## monoclinic KBaB5O9 [#14]
PBEsol results
cell volume per atom: 12 Å^3/atom
measured: volume = 12.29 Å³/atom (296 K, diffraction)

## cubic STO
PBEsol results
remark: of the electrons alone, at long wavelengths
refractive index: 2.51
birefringence δ: 0.000
measured: refractive index = 2.409 (single crystal, at 589 nm); SrTiO3 (phase not stated): size of the birefringence = 0.0024 (single crystal, fully 18O-substituted, approximate low-temperature maximum, under 1.40 kV/cm along [110], rotating analyzer)

## alpha-ZrCr2
HSEsol results
remark: in the listed cell's axes, as a mean over any domains of the calculated I4_1/amd structure
C11: 165 GPa
C12: 58.2 GPa
C13: 58.2 GPa
C33: 165 GPa
C44: 42.4 GPa
C66: 42.4 GPa

## monoclinic barium azide [#11]
PBE results
remark: of the electrons alone, at long wavelengths
refractive index: 1.73
birefringence δ: 0.326

## hexagonal Y5Sn3 [#193]
HSE06+D3 results
lattice parameter a: 8.812 angstrom
c: 6.433 angstrom
measured: a = 8.902, c = 6.536 Å (hexagonal, hP16)

## matlockite-type barium chloride fluoride [#129]
BEEF-vdW results
C33: 52.5 GPa
C44: 17.7 GPa
C66: 19.5 GPa
measured: C33 = 65.6 GPa (sound velocities), C44 = 20.4 GPa (sound velocities), C66 = 23.8 GPa (sound velocities)

## monoclinic europium(III) tungstate [#15]
RPBE results
total magnetic moment per atom: 0.7 μB/atom

## tetragonal strontium peroxide [#139]
PBE results
calculated bandgap energy: 3.0 eV

## monoclinic CsLaP4O12 [#4], based on the r2SCAN crystal structure
DD-r2SCANH with spin-orbit coupling results
calculated minimum direct energy gap: 9.72 eV

## LiH [Fm-3m]
B3LYP results
cell volume per atom: 8 Å^3/atom
measured: volume = 8.45 Å³/atom (diffraction)

## monoclinic Bi7O5F11 [#5]
MS2 results
formation energy from the elements: -2.0 eV/atom

## diamond-cubic germanium
PET-MAD, harmonic, on a structure that the potential relaxed and DFT didn't results
remark: without LO-TO splitting
highest optical phonon frequency at Γ: 286 1/cm
measured: highest zone-centre phonon = 300.5 cm⁻¹ (diamond cubic, 300 K, micro-Raman spectroscopy)